Simulation summary

compound, symmetry, case, functional, remark, result, lab value
YB6, Pm-3m, -, B3LYP, -, lattice constant a 4.098 Å, "a = 4.113 Å (cubic, CsCl type)"
spinel MnFe2O4, Fd-3m, -, r2SCAN+U, -, energy of formation -1.8 eV per atom, "formation enthalpy -292.8 kcal/mol (spinel, 298 K, galvanic cell EMF)"
Cl1 Na3 O4 W1, #129, on the r2SCAN structure, mTASK, -, computed least direct gap 6.52 eV, -
ferroelectric LiTaO3, R3c, -, r2SCAN meta-GGA, -, lattice constant a 5.137 Å; lattice constant c 13.801 Å, a = 5.143 Å (298 K)
Ce7Ni3 intermetallic, #186, -, AM05, -, spin moment of Ce 0.00 μB, -
ErVO4 (erbium orthovanadate), #141, -, B3LYP, 4f levels left out, computed least direct gap 4.77 eV, -
Ba2 Cu1 O6 Te1, #12, -, "r2SCAN, harmonic", without LO-TO splitting, top optical phonon 696 cm⁻¹, -
B2 GdRh, -, -, BEEF-vdW, -, volume 21 Å³ per atom, volume 20.27 Å³/atom (diffraction)
CdSiO3 (cadmium metasilicate), #14, -, "PET-OMATPES (a learned potential that was trained on r2SCAN), at its own relaxed structure and not DFT's", -, volume 13 Å³ per atom, "volume 12.62 Å³/atom (293 K, diffraction)"
cesium antimonide Cs2Sb, #62, on the r2SCAN+rVV10 structure, CAM-B3LYP, -, computed band gap 3.2 eV, -
Cs2 O12 Te1 W3, #173, on the r2SCAN+D4 structure, r2SCAN meta-GGA, -, electronic permittivity 4.14, -
berthierite (FeSb2S4), -, -, PBE0, -, energy of formation -0.4 eV per atom, "formation enthalpy -256.2 kJ/mol (298.15 K, critical compilation of equilibrium and calorimetric data)"
orthorhombic dimolybdenum carbide, -, -, vdW-DF-cx, -, lattice constant a 4.711 Å; lattice constant b 6.025 Å; lattice constant c 5.193 Å, "a = 4.737, b = 6.032, c = 5.202 Å (powder XRD, on the paper's own axes)"
AlB2-type uranium diboride, -, -, revPBE+D3, -, energy of formation -0.7 eV per atom, "formation enthalpy -39.3 kcal/mol, or -0.568 eV/atom (298 K)"
L12 Mn3Ir, Pm-3m, -, revPBE+D3, -, lattice constant a 3.644 Å, a = 3.78 Å (L12 (AuCu3 type))
Fe2(SeO3)3 (ferric selenite), #176, -, r2SCAN meta-GGA, -, cohesive energy 4.12 eV per atom, -
Th3P4-type La3S4, -, -, HSE06 hybrid DFT, -, isotropic shear modulus 22.0 GPa; isotropic Young's modulus 60.7 GPa; isotropic Poisson's ratio 0.379; elastic constant C11 104 GPa; elastic constant C12 73.5 GPa; elastic constant C13 73.5 GPa, -
cadmium chromium sulfide thiospinel, -, -, PBE+U, -, electronic permittivity 9.05, "electronic permittivity 7.84 (spinel, 300 K)"
CaBi2, Cmcm, -, SCAN, -, energy of formation -0.6 eV per atom, -
KEuSiS4, P21, -, B3LYP, -, lattice constant a 6.682 Å; lattice constant b 6.840 Å; lattice constant c 8.763 Å; cell angle β 105.99 degrees, -
I6 Pb5 S2, #12, -, HSE06+D3, -, volume 34 Å³ per atom, volume 35.26 Å³/atom (diffraction)
RhPb intermetallic, #191, -, LAK, -, lattice constant a 5.852 Å; lattice constant c 4.587 Å, "a = 5.678, c = 4.428 Å (CoSn type, X-ray diffraction)"
defect chalcopyrite zinc gallium selenide, -, -, BLYP, -, lattice constant a 5.767 Å; lattice constant c 11.323 Å, "a = 5.496, c = 10.99 Å (thiogallate)"
delafossite cuprous chromite, -, -, r2SCAN meta-GGA, -, cohesive energy 5.03 eV per atom, -
rock-salt VN, Fm-3m, -, optB88-vdW, -, elastic constant C33 620 GPa; elastic constant C44 124 GPa; elastic constant C66 124 GPa, "VN (Fm-3m): C44 133 GPa (film, line-focus acoustic microscopy)"
CeNi2Al3 intermetallic, #191, -, DFT (PBEsol), -, spin moment of Ce 0.00 μB, -
LaOBr (lanthanum oxybromide), #129, -, BLYP, it relaxed far from the starting structure, lattice constant a 4.137 Å; lattice constant c 13.375 Å, a = 4.159 Å (PbFCl type)
alpha-VIr, #65, -, r2SCAN meta-GGA, -, lattice constant a 5.745 Å; lattice constant b 6.733 Å; lattice constant c 2.812 Å, "a = 5.791, b = 6.756, c = 2.796 Å (diffraction, on the paper's own axes)"
cadmium ferrite (CdFe2O4), -, -, r2SCAN+U, in its own antiferromagnetic order, net moment 0.0 μB per atom, -
TiBe12, I4/mmm, -, DFT-LDA, -, net moment 0.0 μB per atom, -
rubidium copper titanium sulfide Rb2Cu2TiS4, #132, on the r2SCAN structure, r2SCANh, -, computed least direct gap 2.83 eV, -
cubic aluminum nitride, #216, -, PBE+D3, -, highest phonon at Γ with LO-TO splitting 889 cm⁻¹; LO phonon at Γ 889 cm⁻¹, zone-centre LO phonon 902 cm⁻¹ (zincblende)